Simulation summary

When BiSnCu2Au2 (space group I4mm, tetragonal) is calculated with MS1, the formation energy is -0.1 eV/atom.
When ZnCd3Mg2O6 (space group C2, monoclinic) is calculated with DFT (PBEsol) (remark: doubtful), the mean electronic relative permittivity is 3.913 and the long-wavelength refractive index (mean over directions) is 1.978.
We ran AM05 on TiW4NbC6 (space group P-6m2, hexagonal) and found that its formation energy is -0.2 eV/atom.
We ran WC on CuRuRhTa (space group F-43m, cubic) and found that its volume is 14 Å³/atom.
When AgYBa2O4 (space group P4/mmm, tetragonal) is calculated with hybrid DFT (HSE06), the formation energy is -2.5 eV/atom.
When FrScS2 (space group P63/mmc) is calculated with DFT (r2SCAN), the lowest optical phonon at the zone centre (negative if imaginary) is 36.62 cm⁻¹, the mean electronic relative permittivity is 5.485, the long-wavelength refractive index (mean over directions) is 2.342 and the birefringence (extraordinary less ordinary index) is -0.158.
When NiPtSi (space group F-43m, cubic) is calculated with RPA@r²SCAN, the formation energy is -0.5 eV/atom.
We ran DFT (PBEsol) on Sn3Mg4Ca4Ge (space group I4mm, tetragonal) and found that its computed band gap is 0.0 eV.
We ran hybrid DFT (HSE06) on W3MoO12 (space group Pm, monoclinic) (remark: doubtful: two programs disagree under PBEsol) and found that its computed band gap is 2.6 eV.
We ran DFT (PBEsol) on AlCuIrTi (space group F-43m, cubic) and found that its resistivity at 300 K is 72 μΩ cm.
When AlGaN2 (space group P3m1, trigonal) is calculated with GLLB-SC, the computed band gap is 4.6 eV.
We ran DFT (r2SCAN) on CrV3Hf2 (space group R-3m, rhombohedral) and found that its formation energy is 0.0 eV/atom.
We ran rev-vdW-DF2 on SbSeS (space group Cm, monoclinic) and found that its bulk modulus is 26 GPa.
We ran DFT (PBEsol) on Ag2CdGeTe2Se2 (space group C2) (+0.75% biaxial strain in the (100) plane) and found that its energy relative to the unstrained cell is 0.398 meV/atom and its mean in-plane stress, positive in tension is 0.298 GPa.
We ran DFT (r2SCAN) on In2NaI2Cl (space group C2/c, monoclinic) and found that its volume is 34 Å³/atom.
We ran SevenNet-l3i5 (machine-learned potential) on Ga3AlN3As (space group Cm, monoclinic) and found that its formation energy is -0.3 eV/atom.
We ran DFT (PBEsol) on Ga2IrRuLu (space group I-4m2, tetragonal) (in the unit cell of LaRuIrGa2) and found that its resistivity times mean free path, ρλ (along c) is 81.36 10⁻¹⁶ Ω m².
We ran DFT (PBEsol) on anatase TiO2 (space group I4_1/amd, tetragonal) (strained +4.5% in shear between [100] and [001]) (remark: without LO-TO splitting) and found that its highest zone-center phonon is 622 cm-1. Experimentally, unstrained TiO2 (anatase, I41/amd) has a highest zone-centre phonon of 639 cm⁻¹ (powder, Raman).
When AlPd8 (space group I4/mmm, tetragonal) is calculated with hybrid DFT (HSE06), the density of states within about 0.2 eV of the Fermi level is 0.715 states/eV per atom.
We ran hybrid DFT (HSE06) on Al2NaLiS4 (space group I-4, tetragonal) and found that its computed band gap is 4.9 eV.
We ran DFT (PBEsol) on PbSi7 (space group P3m1, trigonal) (remark: doubtful; metallic, and in good metals electrons carry most of the heat; the lattice part leaves out scattering by electrons, so may be too high) and found that its lattice thermal conductivity along the c axis at 300 K is 2.139 W/(m K).
When Hg4SiGe3Te4 (space group P3m1, trigonal) (-0.75% equibiaxial strain in (0001)) is calculated with DFT (r2SCAN), the lowest optical phonon at the zone centre (negative if imaginary) is 35.42 cm⁻¹.
We ran MACE-MPA-0 (machine-learned potential) on Bi4Hg3CdAs4 (space group P3m1, trigonal) (remark: doubtful: it relaxed to a cell whose proportions differ from the given one's by over 8%) and found that its formation energy is 0.0 eV/atom.
When Cu3AsS4 (space group P-43m) (+3% biaxial strain in the (111) plane) is calculated with mBEEF, the volume is 19 Å³/atom. As measured, unstrained Cu3AsS4 (Pmn21) has a volume of 18.37 Å³/atom (diffraction).